Simulation summary

One impact of a neutral 25 eV He atom on bare W(100) (incident along the normal, on a line that passes 1.46 Å from W at the top and 1.59 Å from W at the top, slab at 0 K) was studied in PBEsol on r2SCAN geometries (remark: not checked against measurements; one trajectory, not a mean; too near zero to tell its sign), where its lasting energy change (of the relaxed slab and whatever left it, at rest, over the untouched slab and the free projectile) equals -0.01 eV. an isolated neutral Ar–Ru atom pair (zero of energy at infinitely separated atoms, lowest electronic state obtained) was studied in scalar-relativistic Hartree-Fock (remark: not checked against measurements), where its interaction energy (2 Å apart) equals 3.424 eV, its interaction energy (2.2 Å apart) equals 1.804 eV, its interaction energy (2.4 Å apart) equals 1.016 eV, its interaction energy (2.6 Å apart) equals 0.613 eV, its interaction energy (2.8 Å apart) equals 0.390 eV and its interaction energy (3 Å apart) equals 0.255 eV. Within HISS + transition-state theory with a kT/h prefactor, a Ge-centred dangling bond with Si₂Ge back-bonds near the SiO2/Si0.75Ge0.25(001) interface with Si0.75Ge0.25 at its own relaxed lattice constant (0.9 Å into the Si0.75Ge0.25 from interface 1, total charge +1, reaction: Ge-H + H on an anion → bare Ge + H2) (remark: one path at one site in one model; the same calculation in HSE06 missed its lab check) is found to have a log10 of the zero-point-corrected reverse rate per second (at 125 °C) of 6.9 and a log10 of the zero-point-corrected reverse rate per second (at 400 °C) of 9.6. gaseous RuHCl3 (name: trichlorohydridoruthenium) was studied in binary-encounter-Bethe (BEB) theory on Hartree-Fock orbitals with an ωB97M-V threshold (remark: not checked against measurements; Hartree-Fock's electronic state may differ from DFT's; a ground state's spin is unsure), where its peak total electron-impact ionization cross section equals 14.0 Å² and its electron energy at the peak of the ionization cross section equals 74 eV. A surface O atom (bonded to H and 5 Mg; donating an H bond to F; 0.1 Å above the adsorbate-free surface's top heavy atom) beside reacted HF (split into F (on Mg) and H (on O)) on bare, unpassivated (100) MgO (at a coverage of 0.71/nm²) was studied in r2SCAN+rVV10 (remark: other products may be lower), where its bond length O-H equals 1.04 Å, its shortest bond length O-Mg equals 2.06 Å, its longest bond length O-Mg equals 2.38 Å and its hydrogen-bond length from H to its acceptor (donated to F) equals 1.39 Å. Within ωB97M-V/SMD//B3LYP-D4 with no outer waters, [IrCl6]²⁻ in aqueous solution (octahedral, spin multiplicity 2) is found to have an intrinsic atomic orbital charge on Ir of 1.19 e, a mean intrinsic atomic orbital charge per Cl ligand of -0.53 e and a spin population on Ir of 0.83. Within RPBE, interstitial H at the coincidence interface of B20 CoSi(001) with N-terminated TiN(111) (one solute atom per 1.15 nm², matched at 6:15 surface cells, rotated by 0°, TiN strained by 1.5% and -2.4%) (remark: the same calculation in r2SCAN missed its lab check; an idealized interface, with no sites tried inside the TiN; the host has moments that may be an artifact; the interface was relaxed in a higher electronic state) is found to have a Rice-Wang change in the work of separation per solute atom (negative if embrittling) (solute on the CoSi fracture surface) of -0.21 eV. Within rev-vdW-DF2, CH adsorbed on the N-precovered (13.8 nm⁻²), Al/Sc-terminated Al3Sc(111) surface (simulation cell of 1.16 nm² in the surface plane) (remark: the surface itself rearranges; the layer rearranges into a higher form than its reference, and a lower one may exist; an adsorbed state may be short-lived; the layer has a lower arrangement that the search missed; the layer is metastable) is found to have a net Bader charge on the adsorbate of -2.05 e, a work function change on adsorption of -0.15 eV and a highest harmonic wavenumber of the adsorbate of 2976 cm-1. Within ωB97M-V//r2SCAN+rVV10, Cl2 adsorbate on a hydroxylated monoclinic HfO2(-111) surface with terminal and bridging OH coverages of 2.3 and 2.3 per nm², respectively (molecularly adsorbed at 0.76 per nm²) (remark: not checked against measurements) is found to have an adsorption energy (negative if bound) of -0.52 eV. Within PBEsol on r2SCAN geometries, the model's 7 Ta atoms bonded to five N, one O and one Ta in the electrode in a stack of amorphous HfO2 between TaN(001) electrodes (remark: atoms' shifts narrowly missed their lab check; one small model of the interface) is found to have a mean initial-state Ta 4f binding-energy shift (relative to the mean line inside the electrode) of -0.08 eV, a lowest initial-state Ta 4f binding-energy shift (relative to the mean line inside the electrode) of -0.14 eV and a highest initial-state Ta 4f binding-energy shift (relative to the mean line inside the electrode) of -0.03 eV. Ru/Co(0001) (single Ru adatom, 0.25 ML S) was studied in r2SCAN+rVV10 (remark: not checked against measurements; the added element's arrangement is assumed), where its hopping diffusion barrier in the easiest direction equals 0.703 eV. A freestanding 2.27 nm thick membrane with (110) surface orientation, made of tungsten silicide WSi2 (I4/mmm) (10 monolayers, 300 K, transport along [1-1-1]) was studied in PBEsol + non-self-consistent spin-orbit coupling on rescaled r2SCAN geometries (remark: not checked against measurements), where its ballistic conductance per width (Fermi level shifted by -0.2 eV) equals 10.5 G₀/nm, its ballistic conductance per width (Fermi level shifted by -0.1 eV) equals 8.00 G₀/nm, its ballistic conductance per width (Fermi level shifted by +0.1 eV) equals 7.99 G₀/nm and its ballistic conductance per width (Fermi level shifted by +0.2 eV) equals 8.06 G₀/nm. the dissociation of cyclo[CH(SiH3)CHCHCHCH]* into cyclo[CH(SiH2)CHCHCHCH]* and H* on the Si-terminated IrSi(011) surface (axes b < a < c) was studied in rev-vdW-DF2 (remark: it probably has a faster way to split; DFT didn't follow the whole path), where its Si-H distance in the transition state (breaking bond) equals 1.67 Å, its magnitude of the transition state's imaginary frequency (rigid slab) equals 91 cm-1, its net Bader charge on the adsorbate in the transition state equals -0.96 e and its zero-point correction to the forward barrier equals -0.10 eV. Within r2SCAN+rVV10, polar orthorhombic Hf0.5Zr0.5O2 whose cation sites are 3.12% Y and 3.12% Ga, with 1.56% of the O sites vacant to compensate (σ = 0, Hf15Zr15YGaO63 SQS (one configuration), homogeneous P reversal through P4_2/nmc) is found to have a volume per cation site (at the transition state) of 33.62 Å³ and a computed band gap (at the transition state) of 4.2 eV. Within r2SCAN ΔSCF, an O atom (neighbours Ga at 1.81 Å (which has 4 O), Zn at 1.97 Å (4 O), In at 2.08 Å (6 O)) in a-InGaZnO4 (quenched structure 6, no defects) (remark: not checked against measurements; a learned potential made the glass) is found to have a core-level O 1s binding-energy shift (relative to its element's mean in the defect-free film) of -0.14 eV. the surface reaction CH3NCH2_ads → CH3NCH_ads + H_ads on IrAl(110), Al/Ir termination was studied in r2SCAN+rVV10//rev-vdW-DF2 (remark: not checked against measurements), where its reaction energy (each species adsorbed separately) equals -0.41 eV. MoCl5* → MoCl4* + Cl* on Mo(110) already carrying 10.7 × 10¹⁴ O adatoms/cm² (simulation cell of 1.12 nm² in the surface plane) was studied in r2SCAN+rVV10//rev-vdW-DF2 (remark: the same calculation in rev-vdW-DF2 missed its lab check on clean surfaces' barriers; the layer rearranges into a higher form than its reference, and a lower one may exist; it may split as it lands; the layer has a lower arrangement that the search missed; further bonds break past the saddle), where its activation barrier from the adsorbed reactant equals 0.65 eV. Within r²SCAN, filled skutterudite LaRu4Sb12 is found to have a lattice constant a of 9.337 Å. Experimentally, LaRu4Sb12 (Im-3) has a = 9.27 Å (X-ray diffraction). an isolated neutral Mo–Tl atom pair (head-on impact, CM-frame energies, lowest electronic state obtained) was studied in scalar-relativistic Hartree-Fock (remark: not checked against measurements), where its distance of closest approach (at 300 eV) equals 0.991 Å, its distance of closest approach (at 1000 eV) equals 0.744 Å and its distance of closest approach (at 3000 eV) equals 0.542 Å. Within PBEsol ΔSCF on HSE06 geometries, an Al atom (bonded to 6 O at 1.83 to 2.16 Å; 4.4 Å into the amorphous Al2O3 from the interface) in a stack of amorphous Al2O3 on cubic bixbyite In2O3(001) (remark: atoms' shifts narrowly missed their lab check; one small model of the interface; the frozen core made Al's shifts 12% off in test molecules) is found to have a core-level Al 2p binding-energy shift (relative to the mean line inside the amorphous Al2O3) of 0.29 eV, an initial-state part of the Al 2p shift (relative to the mean line inside the amorphous Al2O3) of 0.39 eV and a final-state (screening) part of the Al 2p shift (relative to the mean line inside the amorphous Al2O3) of -0.10 eV. Interstitial Ti in wurtzite GaN (P63mc) (charge +1, spin 3/2, about C3v symmetry, nucleus: N with 4 Ga at 1.96 to 2.03 Å and 1 Ti at 2.38 Å, 2.38 Å from the atom with the most spin, mean of 3 alike) was studied in r2SCAN on HSE06 geometries (remark: the ground state is unsure; in a test radical the isotropic part was over 25% off the all-electron value), where its isotropic ¹⁴N hyperfine coupling a equals 5.30 MHz and its axial ¹⁴N hyperfine coupling b (A∥ = a + 2b) equals 0.49 MHz. Within PBE0-D3(BJ)//ωB97X-D3(BJ), gaseous SnMe2F (name: fluorodimethyltin) (remark: not checked against measurements) is found to have a vertical ionization energy of 8.04 eV, an adiabatic ionization energy of 7.06 eV, a vertical electron affinity of 1.40 eV, an adiabatic electron affinity of 2.02 eV and an anion vertical detachment energy of 2.38 eV. Within ωB97M-V/SMD//B3LYP-D4, the aqueous cleavage of the Si-Cl bond of SiH(SiH3)2-Cl (a cluster model of silicon after a halogen's etch) by water (3 further explicit waters, in pure water, associative path) (remark: this method missed its lab check) is found to have an electronic energy of the reactant complex relative to the separated reactants of -27.1 kJ/mol, an electronic energy of the intermediate relative to the separated reactants (adduct) of -33.0 kJ/mol, an electronic energy of the second transition state relative to the separated reactants (Si-Cl breaks and H transfer) of -22.5 kJ/mol and an electronic energy of the product complex relative to the separated reactants of -40.1 kJ/mol. Bis(cyclopentadienyl)ruthenium adsorbed on a full inhibitor layer of butylphosphonic acid (bound by BuPO3H2 + OH* → PC4H10O3* + H2O; 3.4 per nm²), less one molecule per cell, on a-SiO2 with an OH site density of 4.1 sites/nm² (lateral cell area: 1.45 nm²) was studied in rev-vdW-DF2//r2SCAN+rVV10 (remark: not checked against measurements; one patch of a glass that a learned potential made; the slab has a lower form), where its molecular adsorption energy (negative if bound) equals -0.86 eV.